Simulation summary

formula; space group; system; functional; volume [Å³/atom]; observed
RhNiScSi2; I-4m2; -; r2SCAN-L; 14.6; -
AuNb3; P4/mmm; -; DFT-r2SCAN; 17.8; AuNb3 (Pm-3n): volume = 17.73 Å³/atom (diffraction)
GaCsPH; P3m1; -; PET-OMat-S (machine-learned potential); 23.9; -
Ti4As5; I4/m; -; r2SCAN+SOC; 18.6; -
4Ha-tantalum diselenide; -; under biaxial strain of -3% in the (0001) plane; HSE06+D3(BJ); 19.3; unstrained TaSe2 (P63/mmc): volume = 21.58 Å³/atom (diffraction)
A15 IrTi3; Pm-3n; -; DFT (LDA); 14.8; volume = 15.64 Å³/atom (diffraction)
half-Heusler MgLiAs; -; -; rSCAN; 19.6; -
GaInBP3; P3m1; under biaxial strain of +1% in the (0001) plane; DFT-HSE06; 19.3; -
AlCu2BSe4; I-4; -; DFT-r2SCAN; 19.2; -
ordered Ca2AsCl0.5I0.5; R-3m; -; r2SCANh+SOC; 28.8; -
tetragonal lanthanum vanadate; I4_1/amd; under 3 GPa; DFT (LDA); 14.2; LaVO4 (P21/c) at ambient pressure: volume = 13.90 Å³/atom (293 K, diffraction)
Al5Ta; Amm2; -; PET-OMAD-S (machine-learned potential); 16.2; -